First-principles data

formula  space group  case  expt.  theory  remark  result
SiO2  P212121, no. 19  Sn substituting for Si (site 1 of 2), 12.5% Sn-doped  undoped SiO2 (α-quartz, P3121): band gap 8.9 eV  HSEsol  -  calculated maximum bandgap in the neighbourhood of the Fermi energy 6.176 eV; calculated occupied-unoccupied gap 6.176 eV
Mg2SiO4  P-3m1  Br substituting for O (site 1 of 2), 1 in 24  undoped Mg2SiO4 (forsterite, Pnma): band gap 7.8 eV  HSE06  -  calculated maximum bandgap in the neighbourhood of the Fermi energy 5.891 eV; calculated occupied-unoccupied gap 0.000 eV
K2NaAlP2 (potassium sodium aluminum phosphide)  Ibam, no. 72  Ba substituting for K, substituted fraction x = 1/8  -  r2SCAN  doubtful: the moment doesn't fit the electron count, so bands are partly filled on this k-mesh  calculated maximum bandgap in the neighbourhood of the Fermi energy 1.744 eV; calculated occupied-unoccupied gap 0.000 eV
Ba4PtO6 (barium platinum oxide)  R-3c, no. 167  Nb substituting for Pt, substituted fraction x = 1/4  -  HSE06  doubtful: the run may have ended in a false, metastable or unconverged electronic or spin state  calculated maximum bandgap in the neighbourhood of the Fermi energy 3.039 eV; calculated occupied-unoccupied gap 0.000 eV
BeAg2SnS4 (beryllium silver tin sulfide)  I-4, no. 82  In substituting for Sn, substituted fraction x = 1/4  -  HSE06  -  calculated maximum bandgap in the neighbourhood of the Fermi energy 2.043 eV; calculated occupied-unoccupied gap 0.000 eV
Ag2Te3Mo3O16  C2, no. 5  neutral O vacancy (site 6 of 8), 24-atom host supercell  undoped Ag2Te3Mo3O16 (C2): band gap 2.85 eV  AK13  doubtful  calculated maximum bandgap in the neighbourhood of the Fermi energy 0.969 eV
A-type Pm2O3  -  -  -  DD-RSH-CAM  4f levels left out  calculated maximum bandgap in the neighbourhood of the Fermi energy 6.189 eV; calculated occupied-unoccupied gap 6.189 eV
GeS2  I-42d, no. 122  Ir substituting for Ge, 25% Ir-doped  undoped GeS2 (phase not stated): band gap 3.4 eV  HSE06  -  calculated maximum bandgap in the neighbourhood of the Fermi energy 0.768 eV; calculated occupied-unoccupied gap 0.000 eV
Ga3AlP3As  Pm, no. 6  Hg substituting for Al, substituted fraction x = 1/4  -  HSE06  -  calculated maximum bandgap in the neighbourhood of the Fermi energy 1.792 eV; calculated occupied-unoccupied gap 0.000 eV
Mg3Zn5S5Te3  P3m1, no. 156  Sb substituting for S (site 5 of 5), substituted fraction x = 1/15  -  rVV10  doubtful: the moment doesn't fit the electron count, so bands are partly filled on this k-mesh  calculated maximum bandgap in the neighbourhood of the Fermi energy 0.354 eV; calculated occupied-unoccupied gap 0.000 eV
FeAlF6 (iron aluminum fluoride)  R-3, no. 148  neutral Fe antisite on the Al site, 32-atom host supercell  -  PBEsol  -  calculated maximum bandgap in the neighbourhood of the Fermi energy 0.519 eV; calculated occupied-unoccupied gap 0.519 eV
MgSc2SnN4 (magnesium scandium tin nitride)  Pmm2, no. 25  neutral Sn vacancy, 32-atom host supercell  -  HSE06  doubtful: the run may have ended in a false, metastable or unconverged electronic or spin state  calculated maximum bandgap in the neighbourhood of the Fermi energy 1.170 eV; net spin magnetization integrated over the cell 4 μ_B; highest spin magnetic moment among all atomic sites 1.137 μ_B
LiNbO3-type ZnTiO3  -  -  ZnTiO3 (R-3): band gap 3.06 eV  vdW-DF-cx  -  calculated maximum bandgap in the neighbourhood of the Fermi energy 2.929 eV; calculated occupied-unoccupied gap 2.929 eV
LiNb3O8 (lithium niobium oxide)  Cm, no. 8  -  LiNb3O8 (P21/c): band gap 3.76 eV (powder, diffuse reflectance)  LDA  -  calculated maximum bandgap in the neighbourhood of the Fermi energy 2.205 eV; calculated occupied-unoccupied gap 2.205 eV
SrTl2SnCl6  R3  -  -  HSE06  -  calculated maximum bandgap in the neighbourhood of the Fermi energy 4.259 eV; calculated occupied-unoccupied gap 4.259 eV
zinc-blende InAs  F-43m, no. 216  B substituting for In, 12.5% B-doped  undoped InAs (zinc blende, F-43m): band gap 0.36 eV  r2SCANh  -  calculated maximum bandgap in the neighbourhood of the Fermi energy 0.272 eV; calculated occupied-unoccupied gap 0.272 eV